beta-SrAl₂O₄ (space group P6₃) was studied in DFT-HSE06, where its calculated minimum direct band gap equals 5.83 eV and its calculated E_gap with SO coupling equals 5.83 eV. Experiment gives SrAl2O4 (P21) an optical gap of 6.5 eV (onset of fundamental absorption in VUV spectra) and a band gap of 6.5 eV. Within DFT-r2SCAN, Mg5ZrZn6 (space group Cmmm) is found to have a Re(ε) at 633 nm of -13 and an optical dielectric constant (imaginary part, 633 nm) of 25. Ti₂Fe₂CoPtAl₂ (space group P-4m2) was studied in DFT-r2SCAN, where its average Bader volume per Ti atom equals 9.2 Å³, its average Bader volume per Fe atom equals 15.6 Å³, its average Bader volume per Co atom equals 17.4 Å³, its average Bader volume per Pt atom equals 24.3 Å³ and its average Bader volume per Al atom equals 6.5 Å³. C₁₄H₂₄AuKN₂O₆S₂ (space group P-1) was studied in r2SCAN+rVV10, where its ⟨q_Bader⟩(K) equals 0.89 e, its ⟨q_Bader⟩(Au) equals 0.12 e, its ⟨q_Bader⟩(C) equals 0.52 e, its ⟨q_Bader⟩(O) equals -1.13 e, its ⟨q_Bader⟩(N) equals -1.32 e and its ⟨q_Bader⟩(H) equals 0.03 e.